First-principles data

tetragonal WCrO6 in #123, at 3 GPa | vdW-DF-cx (remark: doubtful) | volume: 12.6 Å^3/atom
rhombohedral ordered In0.2Ga0.4Al0.4N in #160 | WC (remark: doubtful: it includes the strain energy of another functional's geometry) | enthalpy of formation: -0.90 eV per atom
trigonal CoPt3Al6 in #156 | EAM (force field) | volume: 15.9 Å^3/atom
Nb4VC2N3 in P-6m2, -2.25% uniaxial strain along [11-20], other dimensions held | GGA-PBEsol | density of states within about 0.2 eV of the Fermi energy: 0.471 states/eV per atom | energy relative to the unstrained structure: 9.660 meV/atom | uniaxial stress (tension positive): -13.12 GPa
cubic Bi2O3 in #227 | r²SCAN+rVV10 | volume: 17.3 Å^3/atom; vs lab value: Bi2O3 (P-421c): volume 16.88 Å³/atom (diffraction)
orthorhombic CoPdNiSi6 in #44 | WC | density of states within about 0.2 eV of the Fermi energy: 0.172 states/eV per atom
monoclinic ordered BiInSe1.5Te1.5 in #8 | PET-OMat-S+D3(BJ) (machine-learned potential) | volume: 29.8 Å^3/atom
tetragonal W2CrAlN2 in #99, -1% biaxial strain in the (001) plane | r²SCAN | density of states within about 0.2 eV of the Fermi energy: 0.568 states/eV per atom
tetragonal TlGaTe2 in #140, -4.5% uniaxial strain along [001] | r²SCAN | energy relative to the unstrained structure: 12.80 meV/atom | uniaxial stress (tension positive): -2.818 GPa
Cd2BiTaO6 in R-3, -1% biaxial strain in the (0001) plane | GGA-PBE | (0001) out-of-plane strain: 1.042 %
rhombohedral ordered Ge0.75Si0.25 in #160, -1.5% biaxial strain in the (0001) plane | GFN1-xTB (tight binding) (remark: without LO-TO splitting) | maximum zone-center phonon frequency (no LO-TO splitting): 339 cm⁻¹
cubic Pb2TiMoO6 in #225 | GGA-PBE | density of states within about 0.2 eV of the Fermi energy: 0.389 states/eV per atom | spin polarisation near the Fermi level: 17.35 %